| Formula | Space group | System | Functional | Remark | Highest-frequency Γ mode without LO–TO splitting [1/cm] | measured |
|---|---|---|---|---|---|---|
| hexagonal barium chloride (BaCl$_{2}$) | No. 189 | uniaxial [11$\bar{2}$0] strain of -1% | PBEsol | without LO-TO splitting | 222 | - |
| hexagonal Sn$_{3}$Hf$_{3}$N$_{8}$ | No. 174 | - | PET-OMAD-S (machine-learned potential) | without LO-TO splitting | 793 | - |
| orthorhombic ordered Ta$_{1.5}$Nb$_{1.5}$Sn | No. 25 | - | MACE-MPA-0 (machine-learned potential) | without LO-TO splitting | 158 | - |
| orthorhombic Fe$_{3}$CrGe$_{8}$ | No. 21 | - | SevenNet-0 (machine-learned potential) | doubtful: it relaxed to a cell whose proportions differ from the given one's by over 8%; without LO-TO splitting | 228 | - |
| trigonal Bi$_{2}$Mg$_{2}$Ca | No. 164 | uniaxial [0001] strain of +1.5% | LDA | without LO-TO splitting | 238 | - |
| gamma-molybdenum monocarbide | No. 187 | - | LDA | without LO-TO splitting | 624 | - |
| tetragonal RuNi | No. 123 | - | PBEsol | without LO-TO splitting | 243 | - |
| Zn2STe | P-4m2 | -3% biaxial strain in the (001) plane | PBE | without LO-TO splitting | 264 | - |
| rhombohedral ordered Mg$_{0.5}$Cd$_{0.5}$S | No. 160 | - | PBEsol | without LO-TO splitting | 335 | - |
| orthorhombic Sn$_{2}$CuAg | No. 58 | - | MACE-MPA-0 (machine-learned potential) | without LO-TO splitting | 181 | - |
| MoSi2-type AlAu$_{2}$ | - | uniaxially strained by -3% along [001], zero transverse strain | EAM (force field) | without LO-TO splitting | 244 | - |
| KAuO2 | Cmcm | on the lattice of KCuO2 | PBEsol | without LO-TO splitting | 646 | - |
| cubic YSc$_{3}$N | No. 221 | - | PBE | without LO-TO splitting | 272 | - |
| L12 Pt$_{3}$Ti | - | - | CHGNet 0.3.0 (machine-learned potential) | without LO-TO splitting | 141 | - |
| cubic carbon (C) | No. 227 | - | BLYP | without LO-TO splitting | 1266 | highest zone-centre phonon = 1331 cm⁻¹ (diamond, Raman) |
| wurtzite gallium arsenide | No. 186 | uniaxial [0001] strain of -0.75% | MACE-MPA-0+D3(BJ) (machine-learned potential) | without LO-TO splitting | 257 | GaAs (P63mc): highest zone-centre phonon = 267 cm⁻¹ (nanostructure, Raman scattering at room temperature) |